Simulation summary

InSn4Te5 (space group R-3m) was studied in r²SCAN, where its volume per atom equals 31.8 Å^3/atom.
BiInTe (space group P21/m) was studied in r2SCAN+rVV10, where its volume per atom equals 33.9 Å^3/atom.
Within r²SCAN, cubic ZnCr$_{2}$O$_{4}$ (zinc chromite) (space group Fd$\bar{3}$m, No. 227) is found to have a volume per atom of 10.3 Å^3/atom. Experiment gives it a volume of 10.32 Å³/atom (298 K, diffraction).
BaCd (space group Pm-3m) was studied in r²SCAN, where its volume per atom equals 38.1 Å^3/atom.
hexagonal LiTcO$_{4}$·3H$_{2}$O (space group P6$_{3}$mc, No. 186) was studied in r2SCAN+rVV10, where its volume per atom equals 9.3 Å^3/atom.
Within r²SCAN, Mn8Al (space group Fmmm) is found to have a volume per atom of 14.2 Å^3/atom.
Within r²SCAN, Ti2PdCu2 (space group P4/nmm) is found to have a volume per atom of 14.2 Å^3/atom.
Within r²SCAN, rhombohedral Ga$_{3}$ScS$_{6}$ (space group R3, No. 146) is found to have a volume per atom of 19.0 Å^3/atom.